Computed values

crystal & symmetry & case & functional & remark & theoretical band gap [eV] & experiment \\
\hline
ZrNiAs & No. 63 & -1.6% biaxial strain in the (001) plane & LDA & - & 0.00 & - \\
MgCo₂ & No. 227 & spins parallel & PBEsol+SOC & - & 0.00 & - \\
TiPd₆Ge₆ & No. 191 & - & r²SCAN & - & 0.00 & - \\
Zr2ScRh3 & Immm & - & OFR2 & - & 0.00 & - \\
La3AuO6 & P2/m & - & r²SCAN & - & 2.12 & - \\
La₂SnBr₂ & No. 164 & - & MVS & - & 0.47 & - \\
W₃Au & No. 223 & - & PBEsol+SOC & - & 0.00 & - \\
Ag2GeS3 & Cc & - & PBEsol & - & 0.26 & Ag2GeS3 (Cmc21): optical gap 2.04 eV (extrapolated as for an indirect gap, at an unstated temperature, by diffuse reflectance, on a polycrystalline sample) \\
RbKMnF₆ & No. 216 & spins tetrahedral & HSE06 & - & 5.73 & - \\
SrCaPd₂Al₄Si₂ & No. 5 & +2.4% biaxial strain in the (100) plane, other dimensions held & HSE06 & - & 0.00 & - \\
NaCuBi₂O₂Se₂ & No. 115 & - & TASK & - & 1.25 & - \\
MnIrZn₄ & No. 71 & - & LDA & not the ground state & 0.00 & - \\
V₂MoSe₆ & No. 187 & +1% uniaxial strain along [11-20] & HSE06 & - & 0.31 & - \\
Ba2SnO4 & Fddd & - & HSE06 & - & 4.24 & - \\
ZrS₃ & No. 63 & - & TPSS & - & 1.08 & ZrS3 (ZrSe3 type, P21/m): optical gap 2.08 eV (single crystal, indirect exciton gap, E perpendicular to b, optical absorption) \\
C₆Cl₂N₂S₄ & No. 14 & at 2 GPa & PBEsol+D3(BJ) & - & 0.62 & - \\